- ordered MoTe₁.₅S₀.₅ (Cm), two-dimensional (2D) nanosheet, number of layers: 2: rVV10 (remark: doubtful) electron affinity χ 3.9 eV
- ordered In₀.₆₂₅Ga₀.₃₇₅N (P-4), substitutional Sn impurity at the Ga site (Sn_Ga) (site 2 of 2), 1 out of 6: LAK computed widest gap in the density of states around EF 0.549 eV, computed highest occupied to lowest unoccupied eigenvalue gap 0.000 eV
- β-iron tetraphosphide: PBEsol V/N 14 Å^3/atom [experiment: volume = 14.55 Å³/atom (diffraction)]
- Ni3Sn4 (C2/m), (001) surface, 15.3 Å film: r2SCAN (remark: doubtful: it includes the strain energy of another functional's geometry) surface energy 1.0 J m⁻²
- SSeW (Cm), two-dimensional (2D) nanosheet, 1L: MACE-MPA-0+D3(BJ) (machine-learned potential) E_form -0.7 eV/atom
- ordered GaSe₀.₅S₀.₅, two-dimensional (2D) nanosheet: GLLB-SC computed electronic band gap 3.4 eV
- AlAs₆Ga₃In₂ (P1), neutral As antisite on the In site (As_In) (site 2 of 2), vs. pure elements, 24 atoms/cell: PBEsol defect formation energy 1.5 eV
- ordered Zr₀.₅Ti₀.₅O₂ (100) (C2/m), slab thickness = 12.1 Å: LDA computed electronic band gap 3.0 eV [experiment: bulk Zr0.5Ti0.5O2 (alloy, Pbcn): band gap = 3.65 eV (diffuse reflectance at room temperature)]
- Cd₃Hg₂S₃Se₂ (11-20) (R3m), slab thickness = 8.6 Å: PBEsol (remark: doubtful: it includes the strain energy of another functional's geometry) surface energy 0.3 J m⁻²
- As₂GaIn₂P (Cm): PBEsol V/N 25 Å^3/atom
- ordered Ge₁.₅Si₁.₅N₄ (C2), substitutional Sb impurity at the Ge site (Sb_Ge) (site 1 of 2), 1 out of 6: RPBE net spin magnetization integrated over the cell 0.944 Bohr magnetons, highest spin magnetic moment among all atomic sites 0.220 Bohr magnetons
- double perovskite AgCs₂F₆In (110) (Fm-3m), slab thickness = 6.4 Å: PBE+D3 computed electronic band gap 2.7 eV
- TiN (P-6m2), (11-20) surface, 10.1 Å film: PBE (remark: doubtful) highest spin magnetic moment among all atomic sites 0.000 Bohr magnetons
- B20 GeRu, substitutional Sb impurity at the Ge site (Sb_Ge), 1 out of 16: PBEsol cell length a 4.855 Å, mean distance between the dopant and its 13 nearest neighbours 2.842 Å, relative change in mean atomic volume 1.504 %
- BaTe₃ (barium tritelluride) (P-42₁m), (100) surface, slab thickness = 7.9 Å: PBEsol surface energy 0.2 J m⁻²
- MoNbSi₄Ti₂ (Pmm2), substitutional Mn impurity at the Ti site (Mn_Ti) (next to 4 Mo and 6 Si), 1 out of 8: PBEsol density of electronic states g(E) within roughly 0.4 eV on either side of the Fermi level 0.564 states/eV per atom, spin polarisation near the Fermi level -0.26 %, net spin magnetization integrated over the cell 1.791 Bohr magnetons, highest spin magnetic moment among all atomic sites 1.830 Bohr magnetons